First-principles data

* Sc-Ru-Pd compound ScRuPd (space group Imma): MACE-MPA-0 (machine-learned potential) Hill-averaged shear modulus G_H 43.99 GPa, VRH-averaged elastic modulus E 119.9 GPa, isotropic Poisson ratio (VRH) 0.362, aggregate compressional wave velocity V_P 4.999 km/s, polycrystalline shear wave velocity 2.323 km/s, elastic-constant Debye temperature T_D 302.1 K
* zirconium tantalum silicide (ZrTaSi2) (space group R-3m): PET-MAD-S 1.6 (machine-learned potential) Hill-averaged shear modulus G_H 54.80 GPa, VRH-averaged elastic modulus E 145.3 GPa, elastic stiffness constant C11 213.3 GPa, elastic stiffness constant C12 78.87 GPa, elastic stiffness constant C13 122.3 GPa, elastic stiffness constant C33 177.6 GPa
* osmium(IV) sulfide (space group Pa-3), lattice parameters set to FeS2 values: r2SCAN meta-GGA Hill-averaged shear modulus G_H 188.4 GPa, VRH-averaged elastic modulus E 483.3 GPa, elastic stiffness constant C11 739.6 GPa, elastic stiffness constant C12 186.4 GPa, elastic stiffness constant C44 145.0 GPa
* ZnO (space group P42/mnm): r2SCAN+rVV10 Hill-averaged shear modulus G_H 32.57 GPa, VRH-averaged elastic modulus E 90.69 GPa, total energy per atom referenced to the zinc-blende (B3) structure 29.53 meV per atom, isotropic Poisson ratio (VRH) 0.392, aggregate compressional wave velocity V_P 5.764 km/s; vs expt.: ZnO (P63mc): shear modulus = 45.5 GPa (single crystal, 298 K), longitudinal speed of sound = 6350 m/s, or 6.35 km/s; ZnO (wurtzite, P63mc): Young's modulus = 124 GPa (Voigt average from measured single-crystal stiffnesses), Poisson's ratio = 0.35 (single crystal, average computed from measured stiffnesses)
* GaAlBi2 (space group P3m1): MACE-MPA-0 (machine-learned potential) Hill-averaged shear modulus G_H 16.97 GPa, VRH-averaged elastic modulus E 45.16 GPa, elastic stiffness constant C11 67.08 GPa, elastic stiffness constant C12 35.02 GPa, elastic stiffness constant C13 30.21 GPa, elastic stiffness constant C33 75.91 GPa
* manganese monotelluride (space group P63/mmc): PET-OMat-S (machine-learned potential) (remark: doubtful: it relaxed to a cell whose proportions differ from the given one's by over 8%) Hill-averaged shear modulus G_H 16.75 GPa, VRH-averaged elastic modulus E 45.18 GPa, isotropic Poisson ratio (VRH) 0.348, aggregate compressional wave velocity V_P 3.324 km/s, polycrystalline shear wave velocity 1.603 km/s, elastic-constant Debye temperature T_D 188.0 K; vs expt.: MnTe (F-43m): Young's modulus = 34 GPa (film, nanoindentation on the); MnTe (hexagonal, P63/mmc): longitudinal speed of sound = 3.42 km/s (82 K, in 40 kOe magnetic field), transverse speed of sound = 1.73 km/s (321 K, in 40 kOe magnetic field), Debye temperature = 160 K
* aluminium antimonide (space group Pa-3): MACE-MPA-0 (machine-learned potential) Hill-averaged shear modulus G_H 22.75 GPa, VRH-averaged elastic modulus E 59.16 GPa, elastic stiffness constant C11 79.76 GPa, elastic stiffness constant C12 34.13 GPa, elastic stiffness constant C44 22.71 GPa; vs expt.: AlSb (F-43m): Young's modulus = 83 GPa (polycrystal, 298 K); AlSb (zincblende, F-43m): shear modulus = 31.1 GPa (isotropic polycrystal average)
* potassium metatitanate (space group Immm): MACE-MPA-0 (machine-learned potential) Hill-averaged shear modulus G_H 43.95 GPa, VRH-averaged elastic modulus E 110.0 GPa, isotropic Poisson ratio (VRH) 0.251, aggregate compressional wave velocity V_P 6.194 km/s, polycrystalline shear wave velocity 3.571 km/s, elastic-constant Debye temperature T_D 490.1 K
* Ga2InAs2Sb (space group Cm): PET-OMat-S (machine-learned potential) Hill-averaged shear modulus G_H 29.49 GPa, VRH-averaged elastic modulus E 73.89 GPa
* hafnium titanium carbide (HfTi3C4) (space group C2/m): PET-OMat-S (machine-learned potential) Hill-averaged shear modulus G_H 155.5 GPa, VRH-averaged elastic modulus E 384.0 GPa, isotropic Poisson ratio (VRH) 0.235, aggregate compressional wave velocity V_P 7.954 km/s, polycrystalline shear wave velocity 4.682 km/s, elastic-constant Debye temperature T_D 698.2 K
* Tl2InBr3 (space group Cmmm): PET-MAD-S 1.6 (machine-learned potential) Hill-averaged shear modulus G_H 7.93 GPa, VRH-averaged elastic modulus E 21.07 GPa
* FeMn2CSn (space group P4/mmm): SevenNet-0 (machine-learned potential) Hill-averaged shear modulus G_H 50.66 GPa, VRH-averaged elastic modulus E 139.8 GPa, elastic stiffness constant C11 287.6 GPa, elastic stiffness constant C12 137.8 GPa, elastic stiffness constant C13 137.6 GPa, elastic stiffness constant C33 345.5 GPa
* hexagonal diamond Sn (space group P63/mmc): GFN1-xTB (tight binding) Hill-averaged shear modulus G_H 20.96 GPa, VRH-averaged elastic modulus E 56.10 GPa, elastic stiffness constant C11 88.94 GPa, elastic stiffness constant C12 47.49 GPa, elastic stiffness constant C13 37.66 GPa, elastic stiffness constant C33 97.00 GPa; vs expt.: Sn (I41/amd): shear modulus = 21 GPa (polycrystal, rolled), Young's modulus = 55 GPa (298 K)
* silver metagermanate (space group Cmc21): SevenNet-l3i5 (machine-learned potential) Hill-averaged shear modulus G_H 17.00 GPa, VRH-averaged elastic modulus E 46.31 GPa
* Al2PAs (space group P-4m2): DFT (PBE) Hill-averaged shear modulus G_H 43.38 GPa, VRH-averaged elastic modulus E 109.1 GPa, elastic stiffness constant C11 141.1 GPa, elastic stiffness constant C12 28.80 GPa, elastic stiffness constant C13 54.83 GPa
* In2TeSe (space group R3m): PBE+D3(BJ) Hill-averaged shear modulus G_H 14.35 GPa, VRH-averaged elastic modulus E 36.16 GPa, elastic stiffness constant C11 56.91 GPa, elastic stiffness constant C12 17.61 GPa, elastic stiffness constant C13 12.85 GPa, elastic stiffness constant C33 33.98 GPa